Calculations on In₈Ga₃AlAs₁₂ [I-4, #82] with HSEsol yield a formation energy per atom of -0.38 eV/atom.
With r²SCAN+rVV10, we obtain for RhIn₂Sn [P4₂/mnm, #136] a formation energy per atom of -0.25 eV/atom.
With r2SCAN, we obtain for La₂Si [P-62m, #189] a formation energy per atom of -0.59 eV/atom.
With r²SCAN+rVV10, we obtain for Cu₆B₃CN₄ [P3m1, #156] a formation energy per atom of -0.29 eV/atom.
With r2SCAN, we obtain for LiLa12Sn2VO24 [R3] a formation energy per atom of -3.22 eV/atom.
Calculations on zinc-blende cadmium sulfide [F-43m, #216] with r2SCAN yield a formation energy per atom of -0.81 eV/atom. Experiment gives it a formation enthalpy of -147.6 kJ/mol, or -0.7651 eV/atom (powder, 298 K, oxide melt drop solution calorimetry).
Calculations on CoGeO₄ [I4₁md, #109] with r2SCAN yield a formation energy per atom of -1.43 eV/atom.
With r2SCAN, we obtain for Zr₂Mo₃C₅ [P-6m2, #187] a formation energy per atom of -0.47 eV/atom.
With r²SCAN+rVV10, we obtain for Cd3TeSe2 [Fdd2] a formation energy per atom of -0.65 eV/atom.
Calculations on SrCu₂Ga₂ [I4/mmm, #139] with r2SCAN yield a formation energy per atom of -0.31 eV/atom.
Calculations on double perovskite LiSr₂ReO₆ [I4/m, #87] with r2SCAN yield a formation energy per atom of -2.58 eV/atom.
With r2SCAN, we obtain for half-Heusler LiGaSn [F-43m] a formation energy per atom of -0.31 eV/atom.